First-principles data

Task: estimate the r2SCAN0 result for orthorhombic ordered ZnSe0.2Te0.8 (space group Imm2).
Answer: theoretical Eg^dir 2.995 eV

Task: estimate the r2SCAN result for trigonal AgC2N3 (space group P3_121) (+1% uniaxial strain parallel to [1-100]).
Answer: theoretical Eg^dir 3.723 eV

Task: estimate the HSE06 result for orthorhombic ordered BeZnS0.5Te1.5 (space group Pmm2).
Answer: theoretical Eg^dir 2.368 eV

Q: What does HSE06 give for monoclinic Cs2 Mg2 S4 Sr1 (space group C2/m) ((001)-plane biaxial strain: +1.6%, cell clamped out of plane)?
A: The theoretical Eg^dir is 3.662 eV, the strain-induced change in total energy is 3.192 meV atom⁻¹ and the mean biaxial stress (tension positive) is 1.028 GPa.

Q: What does r2SCANh give for rhombohedral ordered Ga0.25Al0.75P0.5Sb0.5 (space group R3m)?
A: The theoretical Eg^dir is 0.641 eV.

Task: estimate the HSE06 result for rhombohedral Ga1 O3 Sc1 (space group R3c).
Answer: theoretical Eg^dir 5.766 eV

Task: estimate the HISS result for Hf2N2Se (space group P63/mmc) (on the lattice of Hf2N2S).
Answer: theoretical Eg^dir 3.098 eV

Q: What does PBEsol give for Bi2O2S (space group C2/c)?
A: The theoretical Eg^dir is 1.506 eV.

Q: What does PBEsol+D3 give for cubic Ca1 Hg1 Na1 Sb1 (space group F-43m)?
A: The theoretical Eg^dir is 0.333 eV.

Task: estimate the r2SCAN result for sphalerite ZnTe (+0.8% uniaxial strain parallel to [111]).
Answer: theoretical Eg^dir 1.744 eV
In experiments on unstrained ZnTe (F-43m), the band gap is 2.39 eV (2 K).

Q: What does HISS+SOC give for monoclinic ordered PbSe0.5S0.25Te0.25 (space group Cm) (remark: doubtful: the k-points may have missed a band edge, or a crossing of bands)?
A: The theoretical Eg^dir is 0.812 eV.

Q: What does MN12-SX give for tetragonal ordered AlP0.75As0.25 (space group P-4m2) (-0.8% uniaxial strain parallel to [100])?
A: The theoretical Eg^dir is 2.223 eV.

Q: What does optB86b-vdW give for Ruddlesden–Popper Sr3Ti2O7 (space group I4/mmm)?
A: The theoretical Eg^dir is 2.198 eV.

Task: estimate the r2SCAN+D3(BJ) result for tetragonal Al2 As1 Ga1 P2 (space group I-4m2) ((001)-plane biaxial strain: +4.5%).
Answer: theoretical Eg^dir 1.336 eV

Q: What does r2SCAN+rVV10+SOC give for PbTiF6 (space group Fm-3m) (on the lattice of CaTiF6)?
A: The theoretical Eg^dir is 3.014 eV.

Q: What does HSE06 give for rhombohedral Bi1 La1 Mg2 O6 (space group R-3)?
A: The theoretical Eg^dir is 3.884 eV.

Q: What does rev-vdW-DF2 give for hexagonal ordered W0.5Mo0.5S2 (space group P-6m2) ((0001)-plane biaxial strain: +4.5%, cell clamped out of plane)?
A: The theoretical Eg^dir is 1.084 eV.
Measurements on unstrained W0.5Mo0.5S2 (alloy, P63/mmc) find a smallest direct gap of 1.85 eV (photoluminescence).

Q: What does HISS give for rhombohedral Ba1 Ge1 O3 (space group R-3) ((11-20)-plane biaxial strain: -0.5%)?
A: The theoretical Eg^dir is 6.285 eV.

Q: What does PBE0 give for tetragonal H4 K1 Mg1 Rb1 (space group I4mm) (at 10 gigapascals)?
A: The theoretical Eg^dir is 5.656 eV.

Task: estimate the optB86b-vdW result for BaCaBeSb2 (space group Cmc21) (+1.6% biaxial strain in the (100) plane).
Answer: theoretical Eg^dir 0.490 eV

Task: estimate the mBEEF result for monoclinic ordered Mg0.25Zn0.75S0.5Te0.5 (space group C2) (under uniaxial strain of +1.6% in the [100] direction, other dimensions fixed).
Answer: theoretical Eg^dir 2.238 eV

Q: What does HSE06 give for tetragonal Al1 Cu1 I4 (space group I-4)?
A: The theoretical Eg^dir is 4.022 eV, the arithmetic mean of the Voigt and Reuss shear moduli is 5.10 GPa, the modulus of elasticity (Hill average) is 11.97 GPa, the C11 is 10.91 GPa, the C12 is -0.13 GPa and the C13 is 6.13 GPa.

Task: estimate the HSE12 result for cubic Cl6 K1 V1 (space group F-43m).
Answer: theoretical Eg^dir 2.392 eV

Q: What does HSEsol give for triclinic Ag1 Bi1 O8 W2 (space group P-1)?
A: The theoretical Eg^dir is 2.974 eV, the harmonic mean of the directional hole effective masses is 1.617 m_0, the arithmetic mean of the Voigt and Reuss shear moduli is 42.96 GPa, the modulus of elasticity (Hill average) is 111.9 GPa, the Poisson's ratio (Hill) is 0.302 and the isotropic aggregate VP is 4.235 km/s.

Q: What does vdW-DF-C09 give for tetragonal Al2 Pd2 Ta1 V1 (space group P-4m2) (remark: doubtful: the gap is so narrow that the bands may be crossed or inverted)?
A: The theoretical Eg^dir is 0.080 eV.

Q: What does HISS give for rhombohedral As2 B3 In1 Sb2 (space group R3m) (remark: doubtful)?
A: The theoretical Eg^dir is 0.540 eV.

Q: What does CAM-B3LYP give for tetragonal Cd1 P4 Sn2 Sr1 (space group I-4)?
A: The theoretical Eg^dir is 3.294 eV.

Task: estimate the PBEsol result for rock-salt BaO ((001)-plane biaxial strain: +2.4%).
Answer: theoretical Eg^dir 1.697 eV
In experiments on unstrained BaO (NaCl type, Fm-3m), the smallest direct gap is 3.98 eV (single crystal, 2 K, direct gap at X point).

Task: estimate the DD-r2SCANH result for trigonal Bi2 K3 Lu1 O8 (space group P-3m1).
Answer: theoretical Eg^dir 4.195 eV

Q: What does WC give for monoclinic ordered Sr0.5Ca0.5GeSe2 (space group P2/m) ((001)-plane biaxial strain: -2.4%)?
A: The theoretical Eg^dir is 1.373 eV.

Task: estimate the HSE06 result for trigonal ordered Ge0.25Si0.75 (space group P3m1) ((0001)-plane biaxial strain: -1.2%).
Answer: theoretical Eg^dir 1.586 eV

Task: estimate the DD-r2SCANH result for monoclinic Mg1 Pb3 S4 (space group C2/m).
Answer: theoretical Eg^dir 1.890 eV